Compound; Space group; Case; Theory; Remark; Result; experiment
WC-type MoN; P6̄m2, no. 187; antimony substituting for molybdenum, 12.5% Sb doping; DFT-PBEsol; -; density of electronic states g(E) within roughly 0.4 eV on either side of the Fermi level 0.508 states/eV per atom; -
Hf3Co2Zn3; P-62m; (10-10) surface, 11.6 Å film; DFT-PBEsol; -; vacuum work function 3.93 eV; -
O1-NiO₂; -; phosphorus substituting for oxygen, substitution level 1/18; rVV10+U; -; "M_tot per cell 1 μB; maximum spin magnetic moment on a single atom 0.922 μB"; -
TiNb₄ (100) surface; C2/m, no. 12; d_slab = 6.7 Å; WC; -; density of electronic states g(E) within roughly 0.2 eV on either side of the Fermi level 1.297 states/eV per atom; -
YMnGe; Pnma, no. 62; molybdenum substituting for manganese, substitution level 1/8; DFT-HSE06; -; "density of electronic states g(E) within roughly 0.4 eV on either side of the Fermi level 0.442 states/eV per atom; electron spin polarization in an energy window around EF -1.01 %; M_tot per cell 3.746 μB; maximum spin magnetic moment on a single atom 4.098 μB"; -
Ag2GeS2Te; Imm2; (010) surface, 17.8 Å film; DFT-r2SCAN; -; electron affinity χ 4.69 eV; -
Cr₄Fe₅; I4/mmm, no. 139; -; PET-OMat-S (machine-learned potential); -; "C44 104.2 GPa; ν_VRH 0.262; speed of sound (longitudinal, polycrystalline) 5.930 km/s; vt (polycrystal) 3.367 km/s; Debye temperature from elastic constants 495.4 K"; -
RuNbO₄ (100) surface; P4̄2₁m, no. 113; d_slab = 9.6 Å; SCAN+rVV10; doubtful: it includes the strain energy of another functional's geometry; surface energy γ 1.69 J m-2; -
VCo₂Si₃; R3m, no. 160; nickel substituting for cobalt (next to 7 Si and 1 V), substitution level 1/8; DFT (LDA); doubtful: it includes the strain energy of another functional's geometry; energy of substitution -0.01 eV; -
CaLa₄N₄ (100) surface; I4/m, no. 87; d_slab = 8.2 Å; DFT-HSE06; -; calculated bandgap 0.00 eV; -
Ag₃VSe₄; P4̄3m, no. 215; -; SevenNet-l3i5 (machine-learned potential); -; "ν_VRH 0.381; speed of sound (longitudinal, polycrystalline) 2.207 km/s; vt (polycrystal) 0.966 km/s; Debye temperature from elastic constants 103.6 K"; -
Mg₂Zn₆S₇Se; P3m1, no. 156; tellurium substituting for sulfur (site 4 of 7), substitution level 1/21; MACE-MPA-0+D3(BJ) (machine-learned potential); -; energy of substitution 1.18 eV; -
KNaC₂ (010) surface; Pnma, no. 62; d_slab = 8.2 Å; SCAN+rVV10; doubtful: it includes the strain energy of another functional's geometry; surface energy γ 0.55 J m-2; -
Pt₃Se₄Te₂; R3, no. 146; antimony substituting for tellurium (site 2 of 2), substitution level 1/8; rev-vdW-DF2; -; density of electronic states g(E) within roughly 0.4 eV on either side of the Fermi level 0.350 states/eV per atom; -
Ga₆PAs₅; P31m, no. 157; tin substituting for arsenic (site 2 of 2), substitution level 1/15; SevenNet-0 (machine-learned potential); -; energy of substitution 1.04 eV; -
TaIrRh (101̄0) surface; P6₃/mmc, no. 194; d_slab = 7.6 Å; DFT-r2SCAN; -; surface energy γ 2.48 J m-2; -
Zr₁₀Si₇; P3̄1m, no. 162; titanium substituting for zirconium (site 1 of 3), substitution level 1/30; DFT-PBEsol; -; density of electronic states g(E) within roughly 0.4 eV on either side of the Fermi level 0.617 states/eV per atom; -
GdB₄; P4/mbm, no. 127; -; MS-PBEl; -; "density of electronic states g(E) within roughly 0.4 eV on either side of the Fermi level 0.131 states/eV per atom; electron spin polarization in an energy window around EF -18.74 %; maximum spin magnetic moment on a single atom 6.819 μB"; ordered moment = 7.14 μB (for Gd, give or take 0.17, at 2.2 K, by spherical neutron polarimetry, on a single crystal)
SrRh₆SiAs₃; P6̄m2, no. 187; neutral silicon-on-arsenic antisite defect, 33-atom host supercell; DFT-HSE06; -; density of electronic states g(E) within roughly 0.4 eV on either side of the Fermi level 0.323 states/eV per atom; -
rock-salt NpSe (110) surface; -; d_slab = 10.1 Å; DFT (LDA); -; vacuum work function 3.15 eV; -
NaPSe₃ (010) surface; C2/m, no. 12; d_slab = 7.7 Å; SevenNet-0 (machine-learned potential); -; surface energy γ 0.08 J m-2; -
Hf₃Si; -; (111)-oriented film, ~7 Å thick; DFT-PBEsol; -; vacuum work function 4.21 eV; -
Cd₃SnS₄; P4/mmm, no. 123; neutral sulfur vacancy defect (next to 5 Cd and 1 Sn), 32-atom cell, chemical potentials of the pure elements; DFT-HSE06; doubtful: it includes the strain energy of another functional's geometry; formation energy E_f 2.63 eV; -
Ba₃Si₂GeO₉; R3̄m, no. 166; -; DFT-PBEsol; -; effective mass of electrons 0.39 m0; -